Calculated properties

PBEsol gives Ba$_{2}$ZrPbO$_{6}$ (space group Fm$\bar{3}$m, no. 225) (remark: doubtful) a hole mass (harmonic mean over directions) of 1.198 m_e.

HSE06@PBE gives the (11-20) surface of LaLuO3 (space group P3m1) (5.6 Å film) an ionization energy of 5.43 eV.

PBEsol gives MgHgS$_{2}$(110) surface (space group P4/mmm, no. 123) (13.6 Å thick film) a work function of 4.95 eV.

PBEsol predicts that InBNSb (space group P3m1, no. 156) has a lowest optical phonon at the zone centre (negative if imaginary) of 62.31 cm⁻¹.

HSEsol predicts that indium mononitride(11$\bar{2}$0) surface (9.0 Å thick film) has an ionization energy of 6.02 eV.

PBE gives tantalum(III) nitride (space group P6$_{3}$/mmc, no. 194) a density of states within about 0.4 eV of the Fermi level of 0.158 states/eV per atom.

PBE+D3(BJ) predicts that GaNbS$_{2}$Se$_{2}$ (space group Pm, no. 6) (remark: without LO-TO splitting) has a highest zone-center phonon frequency of 348 cm-1.

HSE06 predicts that GeSiO$_{4}$(001) surface (space group P$\bar{4}$2$_{1}$m, no. 113) (11.2 Å thick film) has a calculated smallest direct gap of 2.765 eV.

PBE+D3(BJ) gives an atomically thin sheet of Mn$_{2}$FeO$_{6}$ (space group Cmce, no. 64) (2-layer) (remark: not the ground state) a cleavage energy of 0.25 J/m2.

PBE predicts that a Nb-on-Ti substitution (next to 2 Ge and 8 Si) in Ti$_{2}$GeSi$_{3}$ (space group P2, no. 3) (x_Nb = 6.25%) has a density of states within about 0.4 eV of the Fermi level of 0.323 states/eV per atom.

HSEsol gives β-trisilicon tetranitride(0001) surface (space group P6$_{3}$/m, no. 176) (7.3 Å thick film) an ionization energy of 6.68 eV.

PBEsol gives strontium disilicide (space group P$\bar{3}$m1, no. 164) a bulk modulus of 59 GPa. Measurements on SrSi2 (SrSi2 type, P4332) find a bulk modulus of 50.3 GPa.

PBEsol gives a Se-on-Br substitution (site 3 of 3) in monoclinic potassium hexabromostannate(IV) (x_Se = 4.17%) a lattice constant a of 7.360 Å, a lattice constant b of 7.455 Å, a lattice constant c of 12.89 Å, a mean distance from the doped site to its nearest neighbour of 2.558 Å and a change in volume per atom of -0.009 %.

PBEsol gives neutral antisite Ta on the Mo sublattice in a sheet of TaMoS$_{4}$ (36-atom supercell) a density of states within about 0.4 eV of the Fermi level of 0.475 states/eV per atom.

PBE predicts that Lu$_{4}$ScGaAl$_{2}$O$_{12}$ (space group R3, no. 146) has a mean electron effective mass of 0.45 m_e.

optB88-vdW predicts that neutral H in an interstitial position in B2 IrAl (32-atom supercell) (remark: doubtful) has a density of states within about 0.4 eV of the Fermi level of 0.306 states/eV per atom.

LDA gives Ag$_{3}$Ge(11$\bar{2}$0) surface (space group P$\bar{6}$m2, no. 187) (5.7 Å thick film) a surface energy of 1.03 J/m2.

LDA predicts that Zr$_{2}$ScRu$_{3}$P$_{3}$ (space group Amm2, no. 38) has a formation energy of -1.25 eV/atom.

PBEsol predicts that BaFe$_{2}$PbO$_{6}$ (space group P4/mmm, no. 123) has a lattice constant a of 3.880 Å and a lattice constant c of 7.728 Å.

PET-OMat-S (machine-learned potential) gives neutral interstitial Zn in zinc orthosilicate phase II (pure-element reservoirs, 28-atom supercell) a formation energy of 4.13 eV.

PBEsol gives Ta$_{2}$NbC$_{3}$(10$\bar{1}$0) surface (space group P$\bar{3}$m1, no. 164) (5.4 Å thick film) a work function of 4.31 eV.

LDA gives a slab cut parallel to the (010) plane of calcium difluoride (≈8-Å-thick layer) an ionization energy of 8.32 eV.

PBE gives Rb$_{2}$BiSbAl$_{2}$O$_{7}$ (space group P3m1, no. 156) (remark: doubtful) a hole mass (harmonic mean over directions) of 1.855 m_e.

HSE06@PBE gives dibarium stannate(001) surface (space group I4/mmm, no. 139) (20.2 Å thick film) an ionization energy of 4.97 eV.

LDA predicts that disodium selenate (space group Fddd, no. 70) has a volume of 13.2 Å³/atom. In experiments on it, the volume is 13.94 Å³/atom (diffraction).

PBE predicts that h-magnesium monoxide(10$\bar{1}$0) surface (space group P6$_{3}$/mmc, no. 194) (15.2 Å thick film) has a surface energy of 1.07 J/m2. When MgO (Fm-3m) is measured, the surface energy is 1.2 J/m² (experimental).

SevenNet-l3i5 (machine-learned potential) predicts that CoMnN$_{2}$ (space group R3m, no. 160) has a volume of 9.7 Å³/atom.

PBEsol gives B1 lanthanum monoarsenide (remark: doubtful) a density of states within about 0.4 eV of the Fermi level of 0.138 states/eV per atom.

PET-MAD-S 1.6 (machine-learned potential) predicts that Ag$_{3}$ClF$_{2}$ (space group I4/mmm, no. 139) (remark: doubtful: the cell and its end members may not have kept one structure) has an energy of mixing from AgF and AgCl in the Fm-3m structure of 12.96 meV/atom.

MEAM (force field) predicts that MnFeNi(100) surface (space group I4mm, no. 107) (3.6 Å thick film) has a surface energy of 1.97 J/m2.

PBEsol predicts that Ga$_{2}$AlAs$_{2}$Sb(11$\bar{2}$0) surface (space group P3m1, no. 156) (10.3 Å thick film) has an ionization energy of 4.87 eV.

PBE gives Si$_{5}$GeN$_{8}$ (space group I$\bar{4}$, no. 82) an energy of mixing from Ge3N4 and Si3N4 in the I-43d structure of 4.513 meV/atom.